{"formula": "ZnSnO3", "sg": "I4/mcm", "xc": "HSE06", "theoretical smallest direct gap [eV]": 2.229, "experimental value": "ZnSnO3 (R-3): band gap = 3.7 eV (powder, optical absorption)"}
{"formula": "Mg3CdZn2S6", "sg": "Cm", "xc": "DSH", "theoretical smallest direct gap [eV]": 4.223}
{"formula": "Ge6S2SeTe3", "sg": "C2/m", "xc": "TM", "theoretical smallest direct gap [eV]": 0.214}
{"formula": "θ-Al2O3", "sg": "C2/m", "case": "shear strain of +1.12% between the [100] and [010] directions", "xc": "DD-r2SCANH", "theoretical smallest direct gap [eV]": 8.766, "experimental value": "unstrained Al2O3 (α (corundum), R-3c): band gap = 9.0 eV (approximate value)"}
{"formula": "CaWO4", "sg": "I41/a", "case": "+3% uniaxial strain along [001]", "xc": "r²SCAN", "theoretical smallest direct gap [eV]": 4.516}
{"formula": "Sr2CuO2I", "sg": "R-3m", "case": "-2.4% (0001) biaxial strain", "xc": "HSE06", "theoretical smallest direct gap [eV]": 4.140, "energy relative to the unstrained cell [meV/atom]": 9.436, "mean in-plane stress, positive in tension [GPa]": -2.633}
{"formula": "hexagonal La2O2S", "sg": "P-3m1", "case": "+4.5% biaxial strain in the (0001) plane", "xc": "rSCAN", "theoretical smallest direct gap [eV]": 3.904}
{"formula": "HfSe3", "sg": "P2_1/m", "case": "-1% (001) biaxial strain", "xc": "HSE06+D3(BJ)", "theoretical smallest direct gap [eV]": 1.224}
{"formula": "KTlCl4", "sg": "I4_1/a", "case": "+1.5% (100) biaxial strain", "xc": "HSE12", "theoretical smallest direct gap [eV]": 4.254}
{"formula": "Pb7S3SeTe3", "sg": "R3m", "xc": "BEEF-vdW", "theoretical smallest direct gap [eV]": 0.465}
{"formula": "Rb4Te3Se", "sg": "Pm", "case": "+1.5% (001) biaxial strain", "xc": "WC", "theoretical smallest direct gap [eV]": 0.956}
{"formula": "C8H10P2", "sg": "P2_1/c", "case": "2 GPa", "xc": "HSE06+D3(BJ)", "theoretical smallest direct gap [eV]": 4.185}
{"formula": "dolomite CaMgC2O6", "case": "+1.6% strain along the [11-20] axis, no transverse cell relaxation", "xc": "GW (G₀W₀@r2SCAN)", "theoretical smallest direct gap [eV]": 9.310}
{"formula": "MgZnO2", "sg": "Pm", "xc": "GGA-PBEsol", "theoretical smallest direct gap [eV]": 1.874, "experimental value": "MgZnO2 (alloy, P63mc): band gap = 4.5 eV (film)"}
{"formula": "HfZrO4", "sg": "P4/nmm", "xc": "WC", "theoretical smallest direct gap [eV]": 3.380}
{"formula": "ScPO4", "sg": "P6222", "xc": "GW (G₀W₀@HSE06)", "theoretical smallest direct gap [eV]": 8.192}
{"formula": "SrHfPb2O6", "sg": "F-43m", "xc": "PBE0", "theoretical smallest direct gap [eV]": 4.981}
{"formula": "Be2Zn2STe3", "sg": "Pmm2", "xc": "LDA", "theoretical smallest direct gap [eV]": 1.429}
{"formula": "Al2SSe2", "sg": "P-3m1", "xc": "HLE16", "theoretical smallest direct gap [eV]": 1.895}
{"formula": "Li3LaAs2", "sg": "P-3m1", "xc": "M06-SX", "theoretical smallest direct gap [eV]": 1.510, "median energy of the optical transitions [eV]": 4.014}
{"formula": "La3Al15Ge5O37", "sg": "Cc", "xc": "HSE06", "theoretical smallest direct gap [eV]": 4.027}
{"formula": "C6H11NO2", "sg": "Pna2_1", "case": "2 GPa", "xc": "TASK", "theoretical smallest direct gap [eV]": 5.954}
{"formula": "Sn2ZnCdTe4", "sg": "P3m1", "case": "+2% (0001) biaxial strain", "xc": "mBEEF", "theoretical smallest direct gap [eV]": 0.581}
{"formula": "KLiSn4Br10", "sg": "I422", "xc": "HSE06@PBE", "theoretical smallest direct gap [eV]": 3.234}